Calculated properties

ZrTiAs2 (space group P63mc)
functional: DFT (PBEsol)
density of electronic states g(E) within roughly 0.4 eV on either side of the Fermi level: 0.421 states/eV per atom

AlIn3N2As2 (space group No. 6), neutral As on the In site (site 2 of 6), 32 atoms/cell
functional: HSEsol
density of electronic states g(E) within roughly 0.4 eV on either side of the Fermi level: 0.040 states/eV per atom

In3MgCo (space group No. 221)
functional: WC
density of electronic states g(E) within roughly 0.4 eV on either side of the Fermi level: 0.511 states/eV per atom

MgV2O4 (space group I41/amd)
functional: DFT-LDA
remark: not the ground state
density of electronic states g(E) within roughly 0.4 eV on either side of the Fermi level: 0.695 states/eV per atom
spin polarisation of the electronic states near the Fermi level: 69.81 %
largest atomic spin magnetic moment: 1.675 μ_B
measured: ordered moment = 0.7 μB (for V, neutron diffraction)

Y5InGa2 (space group Fmmm)
functional: HSEsol
density of electronic states g(E) within roughly 0.4 eV on either side of the Fermi level: 0.636 states/eV per atom

ZnCa (space group No. 194)
functional: DFT (PBEsol)
density of electronic states g(E) within roughly 0.4 eV on either side of the Fermi level: 0.727 states/eV per atom

Pt5Se9Te (space group P1)
functional: r2SCAN meta-GGA
density of electronic states g(E) within roughly 0.4 eV on either side of the Fermi level: 0.245 states/eV per atom

Ni2MgCa2 (space group No. 12), Mn-on-Mg substitution, sublattice concentration 1/7
functional: DFT (PBEsol)
density of electronic states g(E) within roughly 0.4 eV on either side of the Fermi level: 0.521 states/eV per atom
spin polarisation of the electronic states near the Fermi level: -2.47 %
M_tot per cell: 4.441 μ_B
largest atomic spin magnetic moment: 3.532 μ_B

InAu2Mg3 (space group No. 26), neutral In vacancy, 24 atoms/cell
functional: HISS
density of electronic states g(E) within roughly 0.4 eV on either side of the Fermi level: 0.279 states/eV per atom

AlRuZr (space group No. 157), neutral Zr vacancy, 27 atoms/cell
functional: DFT (PBEsol)
density of electronic states g(E) within roughly 0.4 eV on either side of the Fermi level: 0.666 states/eV per atom

In3NiY3Si2 (space group No. 157)
functional: DFT-LDA
density of electronic states g(E) within roughly 0.4 eV on either side of the Fermi level: 0.485 states/eV per atom

Al5GaNi6 (space group No. 65), neutral Ga on the Ni site (next to 6 Al and 2 Ga), 36 atoms/cell
functional: DFT (PBEsol)
density of electronic states g(E) within roughly 0.4 eV on either side of the Fermi level: 0.383 states/eV per atom

Bi2Ti6As (space group No. 157)
functional: r2SCAN meta-GGA
density of electronic states g(E) within roughly 0.4 eV on either side of the Fermi level: 0.880 states/eV per atom

Zn6Ca5Sr (space group No. 12), neutral Zn vacancy (next to 7 Ca, 1 Sr and 6 Zn), 36 atoms/cell
functional: r2SCAN meta-GGA
density of electronic states g(E) within roughly 0.4 eV on either side of the Fermi level: 0.656 states/eV per atom

ZrCuSi (space group Pnma), Li substituting for Cu, 1 in 8
functional: DFT (PBEsol)
density of electronic states g(E) within roughly 0.4 eV on either side of the Fermi level: 0.446 states/eV per atom

InIr4Sr2Sb3 (space group No. 21)
functional: optB88-vdW
density of electronic states g(E) within roughly 0.4 eV on either side of the Fermi level: 0.575 states/eV per atom

Nb7BaO9 (space group No. 123), Cl-on-O substitution (site 1 of 4), sublattice concentration 1/18
functional: DFT (PBEsol)
density of electronic states g(E) within roughly 0.4 eV on either side of the Fermi level: 0.289 states/eV per atom

Au2MgCaBa (space group No. 119), neutral Ba vacancy, 25 atoms/cell
functional: HSE06 hybrid DFT
density of electronic states g(E) within roughly 0.4 eV on either side of the Fermi level: 0.497 states/eV per atom

AlB2-type ZrB2, Ga-on-B substitution, sublattice concentration 1/16
functional: DFT (PBEsol)
density of electronic states g(E) within roughly 0.4 eV on either side of the Fermi level: 0.109 states/eV per atom

Pd5CuBa2O8 (space group No. 115)
functional: r2SCAN meta-GGA
density of electronic states g(E) within roughly 0.4 eV on either side of the Fermi level: 0.307 states/eV per atom
mixing enthalpy with respect to Pm-3n BaCu3O4 and Pm-3n BaPd3O4: -10.01 meV atom⁻¹

Al3RuHf2 (space group No. 166), neutral Al vacancy, 24 atoms/cell
functional: N12
density of electronic states g(E) within roughly 0.4 eV on either side of the Fermi level: 0.839 states/eV per atom

NbRuPt2 (space group P4/mmm)
functional: r2SCAN-L
density of electronic states g(E) within roughly 0.4 eV on either side of the Fermi level: 0.604 states/eV per atom

In3AgTi4 (space group No. 139), neutral Ag vacancy, 32 atoms/cell
functional: HSE06 hybrid DFT
density of electronic states g(E) within roughly 0.4 eV on either side of the Fermi level: 0.706 states/eV per atom

AuHf (space group P4/nmm)
functional: DFT (PBEsol)
density of electronic states g(E) within roughly 0.4 eV on either side of the Fermi level: 0.498 states/eV per atom